Calculated properties

* lanthanum oxyiodide in P4/nmm, 2D form, 1L nanosheet: PBE+D3(BJ) calculated band gap 3.40 eV [experiment: bulk LaOI (P4/nmm): band gap = 4.82 eV (powder, diffuse reflectance)]
* Sr₂TiSnO₆ in Fm-3m: HSE06 calculated band gap 4.65 eV
* Fe₄Ni (110) in I4/m, 8.9 Å thick layer: PBEsol calculated band gap 0.00 eV
* ordered Mo₀.₅W₀.₅O₃ in P4mm: PBEsol (remark: doubtful: the gap is so narrow that the bands may be crossed or inverted) calculated band gap 0.03 eV
* FeS in Pnma, (001) surface, 5.6 Å film: WC (remark: doubtful) calculated band gap 0.00 eV [experiment: bulk FeS (hexagonal troilite, P-62c): band gap = 0.04 eV]
* ferroelectric orthorhombic hafnium oxide (100), 10.5 Å thick layer: PBE calculated band gap 4.21 eV [experiment: bulk HfO2 (phase not stated): band gap = 5.8 eV]
* ScInAlGaO₆ in Cm: B3LYP calculated band gap 4.97 eV
* Mn₃Ga (0001) in P6₃/mmc, 4.0 Å thick layer: LDA calculated band gap 0.00 eV [experiment: bulk Mn3Ga (tetragonal DO22, I4/mmm): band gap = 0 eV (a metal, no gap)]
* Ta₂NbRu₃ in P4/mmm: PBE calculated band gap 0.00 eV
* CsCrAs₂Te₇ in C2: PBE (remark: doubtful: the run may have ended in a false, metastable or unconverged electronic or spin state) calculated band gap 0.00 eV
* LiCuSn₂ (11-20) in P-3m1, 4.2 Å thick layer: PBE calculated band gap 0.00 eV
* MnFeNi in P3m1: BLYP calculated band gap 0.00 eV
* PbSnO₂ in P4mm: LDA calculated band gap 0.64 eV
* NaCl-type cesium chloride (110), 12.5 Å thick layer: HSE06+D3(BJ) calculated band gap 5.26 eV [experiment: bulk CsCl (Pm-3m): band gap = 8.2 eV]
* tetragonal scheelite bismuth vanadate (001), 11.6 Å thick layer: PBEsol calculated band gap 2.10 eV
* lithium, (11-20)-cut slab, ca. 8 Å thick, outermost lithium exchanged for scandium: PBE calculated band gap 0.00 eV
* antimony trisulfide in Pnma: LDA calculated band gap 0.97 eV [experiment: band gap = 1.7 eV (0 K)]
* NaCl-type mercury telluride: r2SCAN calculated band gap 0.00 eV [experiment: HgTe (phase not stated): band gap = 0.0 eV (zero-gap material)]
* AgInSn (11-20) in P3m1, 8.5 Å thick layer: PBE calculated band gap 0.00 eV
* ordered K₂Se₀.₅Te₀.₅ (11-20) in R-3m, 5.6 Å thick layer: HSE06@PBE calculated band gap 2.53 eV
* ferroelectric lithium niobate (11-20), 5.1 Å thick layer: PBE0@PBE calculated band gap 6.22 eV [experiment: bulk LiNbO3 (R3c): optical gap = 3.8 eV (single crystal, approximate, absorption edge at 330 nm)]
* Zn₃S₂Se (010) in Imm2, 11.6 Å thick layer: HSE06@PBE calculated band gap 3.04 eV
* TiVSi4 in Amm2, (010) surface, 8.7 Å film: PBE calculated band gap 0.00 eV
* Cd2SSe in P4/mmm, (110) surface, 5.5 Å film: PBEsol calculated band gap 0.67 eV
* SnGeBi4Se8 in Cm, sheet, 2 layers: HSEsol (remark: doubtful: the step to a band edge, which was taken from another method's bands, may not hold here) calculated band gap 0.00 eV
* stranskiite (CuZn₂As₂O₈), (001) face, 12.6 Å thick layer: r2SCAN+D3(BJ) calculated band gap 1.67 eV
* W2S3Se in Pm: HSE06@PBE calculated band gap 1.48 eV
* B3 aluminum arsenide (110), 18.2 Å thick layer: r2SCAN calculated band gap 1.30 eV [experiment: bulk AlAs (F-43m): band gap = 2.16 eV]
* zinc-blende AlP in F-43m: HSE06@PBE calculated band gap 2.34 eV [experiment: band gap = 2.45 eV (300 K)]
* Ni₃Sn (0001) in P6₃/mmc, 6.3 Å thick layer: WC calculated band gap 0.00 eV [experiment: bulk Ni3Sn (P63/mmc): band gap = 0 eV (a metal, no gap)]
* TiPtSiGe (010) in Pmc2₁, 13.1 Å thick layer: r2SCAN calculated band gap 0.00 eV
* ordered GaTe₀.₅Se₀.₅ in P3m1, 2D form, 3 ML: HSE06@PBE calculated band gap 1.35 eV [experiment: GaTe0.5Se0.5 (alloy, monoclinic, C2/m): band gap = 1.8 eV (nanostructure, photoluminescence)]